{"compound": "Lu2BiO2", "space_group": "I4/mmm", "method": "r2SCAN", "C33 [GPa]": 128.9, "C44 [GPa]": 21.58, "Poisson's ratio from the Hill-averaged bulk and shear moduli": 0.300, "longitudinal sound velocity vl (polycrystalline) [km s⁻¹]": 3.550, "isotropic aggregate VS [km s⁻¹]": 1.896, "θD from elastic constants [K]": 236.3}
{"compound": "ilmenite-type zinc tin trioxide", "space_group": "R-3", "system": "[11-20], [0001] shear strain component = +2.25%", "method": "HSE06+BSE", "R at 589 nm [%]": 12.86, "n at 589 nm": 2.118}
{"compound": "GeAs4STe6", "space_group": "P-3m1", "system": "biaxially strained by +0.5% in the (0001) plane", "method": "r2SCAN+rVV10", "volume [Å³/atom]": 26.9}
{"compound": "LaZr2Sn", "space_group": "Cmcm", "method": "HSE06", "volume [Å³/atom]": 28.0}
{"compound": "corundum-type Mg4Ta2O9", "system": "P = 3 GPa", "method": "PBEsol", "remark": "doubtful", "direction-averaged hole mass mh (harmonic mean) [m0]": 2.658}
{"compound": "AuAlTe2", "space_group": "I-42d", "method": "LDA", "C13 [GPa]": 54.57, "C33 [GPa]": 75.17, "C44 [GPa]": 24.96, "Poisson's ratio from the Hill-averaged bulk and shear moduli": 0.366, "longitudinal sound velocity vl (polycrystalline) [km s⁻¹]": 3.564, "isotropic aggregate VS [km s⁻¹]": 1.639}
{"compound": "HfSn2PtS8", "space_group": "P3m1", "system": "biaxially strained by +1.2% in the (0001) plane", "method": "r2SCAN+rVV10", "lattice constant a [Å]": 3.663, "cell length c [Å]": 22.98, "D_calc [g/cm³]": 5.394, "average distance from each atom to its closest neighbor [Å]": 2.526, "distance from tin to the closest atom in its first coordination shell [Å]": 2.571, "maximum first-shell bond length around tin [Å]": 2.573}
{"compound": "AlB2-type NbB2", "space_group": "P6/mmm", "system": "+2.4% biaxial strain in the (10-10) plane", "method": "r2SCAN", "cell length c [Å]": 3.398, "D_calc [g/cm³]": 6.629, "average distance from each atom to its closest neighbor [Å]": 1.999, "distance from boron to the closest atom in its first coordination shell [Å]": 1.771, "maximum first-shell bond length around boron [Å]": 1.819, "(10-10) out-of-plane strain [%]": -1.144, "measured": "unstrained NbB2 (hexagonal, P6/mmm): c = 3.306 Å, density 6.97 g/cm³"}
{"compound": "Sr2SBr2", "space_group": "R-3m", "method": "HSE06", "theoretical minimum vertical band gap [eV]": 5.130}
{"compound": "LuCoF5", "space_group": "C2/c", "method": "PBEsol+DMFT", "maximum long-time d-shell magnetic moment in the paramagnetic phase [Bohr magnetons]": 2.924, "largest instantaneous d-shell magnetic moment [Bohr magnetons]": 2.937}
{"compound": "Sc6CoZn5", "space_group": "Immm", "method": "r2SCAN", "DOS within ~0.4 eV of EF [states/eV per atom]": 0.622}
{"compound": "Mo2WSe6", "space_group": "C2/m", "method": "HSE06", "theoretical electronic band gap [eV]": 0.00}
{"compound": "SbSe2", "space_group": "Pa-3", "method": "PBEsol+D3(BJ)", "remark": "doubtful: it includes the strain energy of another functional's geometry", "relative total energy (C2/m phase taken as zero) [meV/atom]": 170.7}
{"compound": "ordered Cs0.5Na2.5As", "space_group": "Immm", "method": "r2SCAN0", "volume [Å³/atom]": 32.9}
{"compound": "stannite-type copper manganese tin sulfide", "method": "LDA", "net spin moment [μ_B/atom]": 0.60, "measured": "saturation moment per atom 0.5875 μB (in a saturating field, 1.4 K, vibrating-sample magnetometry)"}
{"compound": "Ca2CoOsO6", "space_group": "I4/m", "method": "PBEsol", "DOS within ~0.2 eV of EF [states/eV per atom]": 0.779, "spin polarization near the Fermi level [%]": -4.35, "maximum atom-resolved spin moment [Bohr magnetons]": 2.372}